wurtzite gallium(III) nitride in P6$_{3}$mc, hexagonal by GGA-PBE (remark: doubtful: it includes the strain energy of another functional's geometry) -> formation energy -0.4 eV/atom [measured: formation enthalpy = -100 kJ/mol]
monoclinic InGa$_{2}$Al$_{2}$As$_{5}$ (indium gallium aluminum arsenide) in Cm, monoclinic by r2SCAN meta-GGA (remark: doubtful: it includes the strain energy of another functional's geometry) -> formation energy -0.5 eV/atom
orthorhombic intermetallic MnFe$_{2}$ in Fmmm, orthorhombic by GGA-PBEsol -> formation energy 0.1 eV/atom
rhombohedral Mg$_{2}$CdZn$_{3}$O$_{6}$ (magnesium cadmium zinc oxide) in R3, rhombohedral by PW91 (remark: doubtful: it includes the strain energy of another functional's geometry) -> formation energy -1.8 eV/atom
monoclinic Ge$_{3}$STe$_{2}$ in Cm, monoclinic by SevenNet-l3i5 (machine-learned potential) -> formation energy -0.1 eV/atom
orthorhombic intermetallic Cu$_{4}$Ag$_{2}$GaSn in Amm2, orthorhombic by PET-OMat-S (machine-learned potential) -> formation energy 0.0 eV/atom
orthorhombic In$_{4}$Al$_{2}$B$_{2}$Sb$_{3}$As$_{5}$ in Amm2, orthorhombic by MACE-MPA-0 (machine-learned potential) -> formation energy 0.0 eV/atom
rhombohedral InGaO$_{3}$ (indium gallium oxide) in R3c, rhombohedral by PW91 -> formation energy -1.7 eV/atom
orthorhombic Rh$_{3}$Te$_{2}$ (rhodium telluride) in Cmcm, orthorhombic by GGA-PBEsol -> formation energy -0.3 eV/atom
hexagonal NbMoN$_{2}$ (niobium molybdenum nitride) in P$\bar{6}$m2, hexagonal by GGA-PBE (remark: doubtful: it includes the strain energy of another functional's geometry) -> formation energy -0.7 eV/atom
TaNbC2 in P4/mmm by GGA-PBEsol -> formation energy -0.7 eV/atom
hexagonal Ni$_{3}$Sn by GGA-PBEsol -> formation energy -0.2 eV/atom [measured: formation enthalpy = -24.6 kcal/mol, or -0.267 eV/atom (MgCd3 type, 298 K)]
alpha-lead(II) fluoride in Pnma, orthorhombic by DFT-LDA (remark: doubtful: it includes the strain energy of another functional's geometry) -> formation energy -2.5 eV/atom [measured: formation enthalpy = -666 kJ/mol (PbCl2 type)]
spinel CuTi$_{2}$S$_{4}$ in Fd$\bar{3}$m, cubic by GGA-PBEsol -> formation energy -1.2 eV/atom
lithium nitrate in R-3c by GGA-PBE (remark: doubtful: it includes the strain energy of another functional's geometry) -> formation energy -0.9 eV/atom [measured: formation enthalpy = -115.47 kcal/mol (298 K)]
tetragonal zirconium dioxide by r2SCAN meta-GGA (remark: doubtful: it includes the strain energy of another functional's geometry) -> formation energy -3.8 eV/atom [measured: ZrO2 (monoclinic, P21/c): formation enthalpy = -261.5 kcal/mol (298 K)]
monoclinic In$_{3}$Ga$_{3}$AsP$_{2}$Sb$_{3}$ in Pm, monoclinic by SevenNet-0 (machine-learned potential) -> formation energy -0.2 eV/atom
trigonal ZrMo$_{2}$O$_{8}$ (zirconium molybdate) in P$\bar{3}$m1, trigonal by DFT-LDA (remark: doubtful: it includes the strain energy of another functional's geometry) -> formation energy -2.7 eV/atom
tetragonal AuTlSe$_{2}$ (gold thallium selenide) in I$\bar{4}$m2, tetragonal by r2SCAN+rVV10 (remark: doubtful: it includes the strain energy of another functional's geometry) -> formation energy 0.0 eV/atom
Nb2O5 in Pmmn by GGA-PBEsol -> formation energy -2.7 eV/atom [measured: Nb2O5 (phase not stated): formation enthalpy = -442 kcal/mol]
cubic Cs$_{2}$YAgF$_{6}$ (cesium yttrium silver fluoride) in Fm$\bar{3}$m, cubic by r2SCAN meta-GGA -> formation energy -3.2 eV/atom
monoclinic InGa$_{4}$PSb$_{4}$ in Cm, monoclinic by SevenNet-0 (machine-learned potential) -> formation energy -0.2 eV/atom
Nb3V3Ga2 in R32 by GGA-PBE -> formation energy -0.1 eV/atom
trigonal TiO$_{2}$ (titania) in P3$_{2}$21, trigonal by r2SCAN meta-GGA (remark: doubtful: it includes the strain energy of another functional's geometry) -> formation energy -3.2 eV/atom [measured: TiO2 (phase not stated): formation enthalpy = -944.7 kJ/mol (298 K)]